DFT results

Crystal & Space group & Case & Method & Remark & Result & lab value \\
\hline
Pd$_{3}$Au & I4/mmm & under 2 GPa & DFT-PBEsol & - & average DOS within approximately ±0.2 eV of the Fermi level 1.576 states/eV per atom; average Fermi velocity 2.467 10⁵ m/s & - \\
Sr$_{3}$Hf$_{3}$Sb$_{2}$P$_{4}$ & P$\bar{1}$ & using the Ba$_{3}$Hf$_{3}$Sb$_{2}$P$_{4}$ cell parameters & PET-MAD-S 1.6 (machine-learned potential) & - & softest optical mode frequency at q = 0 (negative if unstable) 55.51 1/cm & - \\
NbVPt2 & P4/mmm, No. 123 & - & DFT-PBEsol & - & V/N 14.8 Å^3/atom & - \\
NaLi$_{4}$NBr$_{2}$ & R$\bar{3}$m & - & TASK & - & computed band-gap energy 3.59 eV & - \\
RuCu$_{3}$ & I4/mmm & - & DFT-r2SCAN & - & V/N 12.1 Å^3/atom & - \\
In5Zn & Cmmm & - & MACE-MPA-0 (machine-learned potential) & doubtful: it relaxed to a cell whose proportions differ from the given one's by over 8% & V/N 25.3 Å^3/atom & - \\
Si (silicon) & Ia$\bar{3}$ & +2.4% uniaxial strain parallel to [111] & vdW-DF3-opt1 & - & V/N 18.6 Å^3/atom & unstrained Si (Ia-3): volume 18.26 Å³/atom (diffraction) \\
LaHfRh2 & P4/mmm & - & SG4 & - & bulk modulus B$_{0}$ 133 GPa & - \\
BiSbTe$_{2}$I$_{2}$ & Pm & - & DSH & - & computed band-gap energy 1.48 eV & - \\
Sb4SSeTe4 & Pm & - & BEEF-vdW & doubtful & harmonic mean of the directional hole effective masses 0.474 mₑ & - \\
SrNi & P6$_{3}$/mmc & using the BaNi cell parameters & DFT-r2SCAN & - & softest optical mode frequency at q = 0 (negative if unstable) 54.15 1/cm & - \\
Ti2Sn2Te3SSe4 & P1 & +3.6% shear strain between [010] and [001] & DFT-HSE06 & - & average nearest-neighbor distance ⟨d$_{NN}$⟩ 2.441 angstrom; shortest S–X distance (X in the first shell) 2.263 angstrom; longest S–X distance (X = first-shell neighbor) 2.428 angstrom & - \\